PBEsol+SOC gives zinc-blende BeTe (shear strain of +3.38% between the [110] and [001] directions) a theoretical band gap of 1.45 eV. Experimentally, unstrained BeTe (F-43m) has a band gap of 2.8 eV (indirect).
HSEsol+SOC predicts that Pb3Ge5 (Amm2) (+0.75% biaxial strain in the (010) plane) has a theoretical band gap of 0.00 eV.
B1WC predicts that Ag2CuF6Ga (C2/m) has a theoretical band gap of 2.60 eV.
DSH predicts that PbS4Si (I-4) has a theoretical band gap of 2.28 eV.
WC gives NaRhSnZr (F-43m) a theoretical band gap of 1.13 eV.
optPBE-vdW predicts that MgCu2GeTe4 (I-42m) (at 4 GPa) (remark: doubtful: the gap is so narrow that the bands may be crossed or inverted) has a theoretical band gap of 0.13 eV.
r2SCAN+SOC gives AlBaInTe4 (P4/nbm) a theoretical band gap of 1.06 eV.
mBJ gives Cl6LiRbSn (P312) (+0.8% isotropic strain within the (0001) plane) a theoretical band gap of 4.42 eV.
DFT-r2SCAN gives Ba2MgB2O6 (R-3m) a theoretical band gap of 5.60 eV.
DSH gives GeO8SnTi2 (Cmmm) (constrained to the Hf2SnGeO8 lattice) a theoretical band gap of 3.54 eV.
optB86b-vdW gives Hf2Mg3Sc6Ti (Cmmm) a theoretical band gap of 0.00 eV.
DFT-HSE06 predicts that MgLa2Al (Fm-3m) (on the lattice of MgY2Al) has a theoretical band gap of 0.00 eV.
DFT-HSE06 predicts that CsKNa2Se2 (P4mm) has a theoretical band gap of 2.83 eV.
DFT (LDA) gives As3Mg2PSi2 (C2) a theoretical band gap of 1.33 eV.
AM05 predicts that BaCu2GeS4 (P3_121) (under 3 GPa) has a theoretical band gap of 1.27 eV. When BaCu2GeS4 (P3121) at ambient pressure is measured, the band gap is 2.47 eV (powder).
PBEsol+SOC gives BiTeY2 (R-3m) a theoretical band gap of 0.00 eV.
HISS gives As2In5P3 (C2) a theoretical band gap of 1.43 eV. In the lab, As2In5P3 (alloy, F-43m) shows a band gap of 0.93 eV (film, 4 K, photoluminescence).
DFT-HSE06 predicts that CaP4 (P2_1/c) has a theoretical band gap of 1.12 eV.
DFT-HSE06 gives CdO8Sn3Zn (Cm) (+0.5% strain applied along the [010] axis) a theoretical band gap of 2.98 eV.
AM05 gives YAsTe (P4/nmm) a theoretical band gap of 0.00 eV.
DFT (LDA) predicts that As2S3 (Pnma) has a theoretical band gap of 0.87 eV. Experimentally, As2S3 (monoclinic alpha (orpiment), P21/c) has a band gap of 2.7 eV (optical absorption).
DD-RSH-CAM predicts that CdI4Zn (P222_1) has a theoretical band gap of 4.54 eV.
HSE06+D3(BJ) predicts that MoSSe (Cm) (+0.75% isotropic strain within the (100) plane) has a theoretical band gap of 1.15 eV. In the lab, MoSSe (Janus 1H monolayer, P3m1) shows an optical gap of 1.75 eV (monolayer, 77 K, photoluminescence).
PBEsol+SOC predicts that AlCo2Si (P4/mmm) has a theoretical band gap of 0.00 eV.
GW (G0W0 from LDA) gives fluorite-type Cl2Sr (-2.4% isotropic strain within the (111) plane) a theoretical band gap of 7.62 eV. Experiment gives unstrained Cl2Sr (Fm-3m) a band gap of 7.5 eV (Cl K and L2).
LC-ωPBE predicts that Ga4PAs2Sb (I-4) (-1% uniaxial strain along [110]) has a theoretical band gap of 5.61 eV.
DFT-HSE06 gives Cd2HgSe6Zn3 (P3m1) a theoretical band gap of 1.18 eV.
DFT (LDA) gives TiAs (P-6m2) (-1% biaxial strain in the (0001) plane) a theoretical band gap of 0.00 eV. Experimentally, unstrained TiAs (P63/mmc) has a band gap of 0 eV (metallic, no gap).
DFT-HSE06 gives Na2HgSe2 (I4/mmm) (-1.6% biaxial strain in the (001) plane) a theoretical band gap of 1.90 eV.
DFT-r2SCAN predicts that AgAs2BaZn (I-4m2) has a theoretical band gap of 0.00 eV.
LAK predicts that KLiCdS2 (P3m1) has a theoretical band gap of 2.47 eV.
HSE12s gives Cu3NbNi3Ru3Ta2 (P-1) a theoretical band gap of 0.00 eV.